DFT results

Task: estimate the PBEsol+SOC result for LaPdRh$_{3}$Hg (space group R3m).
Answer: near-Fermi-level density of states (DOS, window half-width ≈ 0.4 eV) 1.187 states/eV per atom

Q: What does PBEsol give for a substitutional sulfur impurity at the tellurium site (STe) in LiCu$_{3}$TiTe$_{4}$ (space group P-43m) (on 1 of 16 sublattice sites)?
A: The theoretical maximum bandgap in the neighbourhood of the Fermi energy is 0.918 eV and the theoretical HOMO-LUMO energy gap ΔE$_{HL}$ is 0.918 eV.
As measured, undoped LiCu3TiTe4 (P-43m) has a band gap of 1.34 eV (powder, diffuse reflectance).

Q: What does r²SCAN+rVV10 give for V$_{3}$Cr$_{2}$Ru (space group P4/mmm)?
A: The average volume per atom is 12.4 Å³ per atom.

Task: estimate the PBEsol result for La$_{3}$Ru$_{2}$Cu$_{4}$ (space group C2/m).
Answer: frequency of the lowest Γ-point optical mode (negative values denote imaginary frequencies) 38.38 1/cm

Task: estimate the HSE06 result for Ca$_{4}$Bi$_{4}$O$_{8}$IBrCl$_{2}$ (space group Cm) (remark: doubtful: the cell and its end members may not have kept one structure).
Answer: mixing enthalpy with respect to Cm Ca$_{4}$Bi$_{4}$O$_{8}$IBr$_{3}$ and Cm Ca$_{4}$Bi$_{4}$O$_{8}$ICl$_{3}$ 1.922 meV per atom

Task: estimate the r²SCAN result for a neutral silicon monovacancy (VSi) in Cu$_{3}$Si$_{2}$ (space group R-3m) (35 atoms/cell).
Answer: avg. 1NN radial relaxation around the defect (+ outward, − inward) -0.044 Å and largest displacement magnitude among host-lattice atoms 0.118 Å

Task: estimate the HSEsol result for a (101) film of RhSn2 (about 11 Å thick).
Answer: work function 4.53 eV

Task: estimate the r²SCAN+D4 result for In$_{6}$GaAs$_{2}$Sb$_{5}$ (space group R3m).
Answer: formation enthalpy -0.22 eV per atom

Q: What does vdW-DF2 give for the Cs$_{2}$Y$_{2}$S$_{3}$Te (11-20) surface (space group P3m1) (10.3 Å thick layer)?
A: The ionization potential is 3.91 eV.

Task: estimate the r²SCAN+D3(BJ)-ATM result for a neutral arsenic monovacancy (VAs) (site 1 of 2) in Ga$_{5}$As$_{2}$Sb$_{3}$ (space group Cm) (30-site supercell, all Δμ = 0 relative to the elemental phases) (remark: doubtful: a label or description may not fit the structure that was computed).
Answer: ΔE$_{f}$ 3.40 eV

Q: What does r²SCAN give for a neutral P vacancy in BaHfP2 (space group R-3m) (28-atom cell)?
A: The near-Fermi-level density of states (DOS, window half-width ≈ 0.4 eV) is 0.319 states/eV per atom.

Task: estimate the r²SCAN+SOC result for V$_{3}$W (space group P4/mmm).
Answer: near-Fermi-level density of states (DOS, window half-width ≈ 0.4 eV) 1.303 states/eV per atom